Q: What does DFT-PBEsol give for the (100) Ti<sub>2</sub>NbAl<sub>3</sub> surface (Cmmm) (9.9 Å slab)?
A: The electronic DOS in a window of about ±0.2 eV centered on the Fermi energy is 0.801 states/eV per atom.

Task: estimate the DFT-r2SCAN result for the (010) surface of Hf3PTe3 (P21/m) (3.8 Å film).
Answer: electronic DOS in a window of about ±0.2 eV centered on the Fermi energy 0.560 states/eV per atom

Task: estimate the DFT-PBEsol result for the (110) YbPb surface (P4/mmm) (5.0 Å slab) (remark: doubtful).
Answer: electronic DOS in a window of about ±0.2 eV centered on the Fermi energy 1.035 states/eV per atom

Q: What does DFT (LDA) give for a (0001) slab of heazlewoodite (nickel subsulfide) (7.0 Å slab)?
A: The electronic DOS in a window of about ±0.2 eV centered on the Fermi energy is 1.099 states/eV per atom.

Task: estimate the DFT-r2SCAN result for the (100) CaIrGa<sub>3</sub> surface (I4mm) (8.4 Å slab).
Answer: electronic DOS in a window of about ±0.2 eV centered on the Fermi energy 0.514 states/eV per atom

Q: What does DFT-PBEsol give for CaY<sub>5</sub>Ru<sub>4</sub> (P4/mmm)?
A: The electronic DOS in a window of about ±0.2 eV centered on the Fermi energy is 0.622 states/eV per atom, the G<sub>VRH</sub> is 33.98 GPa, the E<sub>VRH</sub> is 88.19 GPa, the second-order elastic constant C<sub>11</sub> is 170.5 GPa, the second-order elastic constant C<sub>12</sub> is 40.06 GPa and the second-order elastic constant C<sub>13</sub> is 38.98 GPa.

Task: estimate the DFT-PBEsol result for the (11-20) surface of SrPdP (P63/mmc) (8.2 Å film).
Answer: electronic DOS in a window of about ±0.2 eV centered on the Fermi energy 0.713 states/eV per atom

Task: estimate the DFT-PBEsol result for the (001) lacunar spinel Ti<sub>4</sub>GaS<sub>8</sub> surface (9.8 Å slab).
Answer: electronic DOS in a window of about ±0.2 eV centered on the Fermi energy 0.450 states/eV per atom

Task: estimate the DFT-r2SCAN result for the (10-10) surface of Ba2MgSn6 (P-3m1) (18.0 Å film) (remark: doubtful).
Answer: electronic DOS in a window of about ±0.2 eV centered on the Fermi energy 0.281 states/eV per atom

Q: What does DFT (LDA) give for a nanosheet of ZrMoTe<sub>4</sub> (Cm) (2 layers thick) (remark: doubtful: the average over energy may be far from the value at the Fermi level itself, and can even change the other way)?
A: The electronic DOS in a window of about ±0.2 eV centered on the Fermi energy is 0.712 states/eV per atom.

Task: estimate the DFT-HSE06 result for the (0001) surface of Pt2Te (P63/mmc) (8.7 Å film).
Answer: electronic DOS in a window of about ±0.2 eV centered on the Fermi energy 0.392 states/eV per atom

Task: estimate the DFT-r2SCAN result for BaZrP<sub>2</sub> (R-3m).
Answer: electronic DOS in a window of about ±0.2 eV centered on the Fermi energy 0.133 states/eV per atom

Q: What does DFT-PBEsol give for the (10-10) Y<sub>3</sub>AgAl<sub>3</sub>Ge<sub>2</sub> surface (P-62m) (18.1 Å slab)?
A: The electronic DOS in a window of about ±0.2 eV centered on the Fermi energy is 0.459 states/eV per atom.

Q: What does DFT-HSE06 give for the (110) MgPd<sub>5</sub>Ag<sub>4</sub> surface (P4/mmm) (6.7 Å slab) (remark: doubtful: the cells may differ in a second way, such as a distortion that only some of them made, so their differences needn't come from the stated change)?
A: The electronic DOS in a window of about ±0.2 eV centered on the Fermi energy is 0.174 states/eV per atom.

Measurements on MnGe (B20, P213) find an ordered moment of 1.81 μB (for Mn, neutron powder diffraction).
Task: estimate the HISS result for manganese monogermanide (P6/mmm).
Answer: electronic DOS in a window of about ±0.2 eV centered on the Fermi energy 0.368 states/eV per atom, spin polarization P close to the Fermi level -13.82 % and largest atomic spin magnetic moment 3.425 Bohr magnetons

Q: What does DFT-PBEsol give for the (001) Ta<sub>2</sub>WGe<sub>6</sub> surface (C222) (13.4 Å slab)?
A: The electronic DOS in a window of about ±0.2 eV centered on the Fermi energy is 0.585 states/eV per atom.

Q: What does DFT-HSE06 give for the (110) Nb<sub>4</sub>Ru<sub>5</sub>Zn surface (P4/mmm) (6.7 Å slab)?
A: The electronic DOS in a window of about ±0.2 eV centered on the Fermi energy is 0.521 states/eV per atom.

Task: estimate the DFT-r2SCAN result for the (100) CaZrP surface (P4/nmm) (10.3 Å slab).
Answer: electronic DOS in a window of about ±0.2 eV centered on the Fermi energy 0.563 states/eV per atom

Task: estimate the DFT-PBEsol result for the (110) HfZrRuRh surface (F-43m) (6.9 Å slab) (remark: doubtful).
Answer: electronic DOS in a window of about ±0.2 eV centered on the Fermi energy 0.600 states/eV per atom

Task: estimate the DFT (LDA) result for the (110) Co<sub>5</sub>Ga<sub>4</sub>Al surface (P4/mmm) (4.0 Å slab).
Answer: electronic DOS in a window of about ±0.2 eV centered on the Fermi energy 1.532 states/eV per atom, spin polarization P close to the Fermi level -58.64 % and largest atomic spin magnetic moment 0.632 Bohr magnetons

Q: What does DFT (LDA) give for HfNiGe (P63mc)?
A: The electronic DOS in a window of about ±0.2 eV centered on the Fermi energy is 0.245 states/eV per atom.

Q: What does DFT-r2SCAN give for the (10-10) Fe<sub>3</sub>Al<sub>2</sub>Si surface (P6<sub>3</sub>/mmc) (8.3 Å slab)?
A: The electronic DOS in a window of about ±0.2 eV centered on the Fermi energy is 0.469 states/eV per atom, the spin polarization P close to the Fermi level is -41.39 % and the largest atomic spin magnetic moment is 2.633 Bohr magnetons.

Task: estimate the OFR2 result for UHg<sub>2</sub> (P6/mmm).
Answer: electronic DOS in a window of about ±0.2 eV centered on the Fermi energy 0.973 states/eV per atom, average v<sub>F</sub> 2.369 10⁵ m/s, spin polarization P close to the Fermi level 60.22 % and largest atomic spin magnetic moment 3.006 Bohr magnetons

Task: estimate the r2SCAN+SOC result for the (110) Ru<sub>3</sub>PtGeSi<sub>3</sub> surface (P4mm) (4.2 Å slab) (remark: doubtful).
Answer: electronic DOS in a window of about ±0.2 eV centered on the Fermi energy 0.502 states/eV per atom